Simulation summary

Task: estimate the r²SCAN result for γ-MoC [P-6m2].
Answer: volume 10.3 Å³ per atom

Q: What does PET-MAD-S 1.6 (machine-learned potential) give for TiTaAl6 [Cmmm] (-1.5% biaxial strain in the (001) plane)?
A: The volume is 15.2 Å³ per atom.

Task: estimate the PET-OMAD-S (machine-learned potential) result for HfMoN [P3m1].
Answer: volume 13.4 Å³ per atom

Q: What does revTPSS give for the Ta-W-Mo compound TaW4Mo3 [#65]?
A: The volume is 15.8 Å³ per atom.

Q: What does WC give for Al3PSb2 [#119]?
A: The volume is 25.9 Å³ per atom.

Task: estimate the GGA-PBE result for the hafnium oxide HfO2 [#61].
Answer: volume 13.2 Å³ per atom
Measurements on it find a volume of 11.04 Å³/atom (diffraction).

Task: estimate the vdW-DF-cx result for the Ni-In-Sn compound Ni2InSn [#225] (+2% biaxial strain in the (001) plane).
Answer: volume 15.5 Å³ per atom

Q: What does MACE-MPA-0 (machine-learned potential) give for ZrSiO4 [#4]?
A: The volume is 17.9 Å³ per atom.
As measured, ZrSiO4 (I41/amd) has a volume of 10.91 Å³/atom (diffraction).

Task: estimate the GGA-PBE result for the lead gallium vanadium oxide Pb2GaVO6 [#123] (at 4 GPa).
Answer: volume 11.8 Å³ per atom

Q: What does LDA give for ordered Ga0.4In0.2Al0.4N [#160] (-2% biaxial strain in the (0001) plane)?
A: The volume is 9.1 Å³ per atom.

Q: What does PET-OMat-S (machine-learned potential) give for the Fe-Co-Pd compound Fe5Co4Pd [#123] (-0.5% biaxial strain in the (001) plane)?
A: The volume is 11.9 Å³ per atom.

Task: estimate the PET-OMAD-S (machine-learned potential) result for SnGeS4 [I-4].
Answer: volume 25.5 Å³ per atom

Task: estimate the GGA-PBE result for TiZrN2 [P4/mmm] (at 8 GPa).
Answer: volume 10.7 Å³ per atom

Task: estimate the MACE-MPA-0 (machine-learned potential) result for Nb6InPb [Pm-3].
Answer: volume 19.2 Å³ per atom

Q: What does r²SCAN give for AgSrLaTeO6 [#216]?
A: The volume is 14.2 Å³ per atom.

Task: estimate the GGA-PBE result for Co3NiSi8 [Pm-3m].
Answer: volume 13.0 Å³ per atom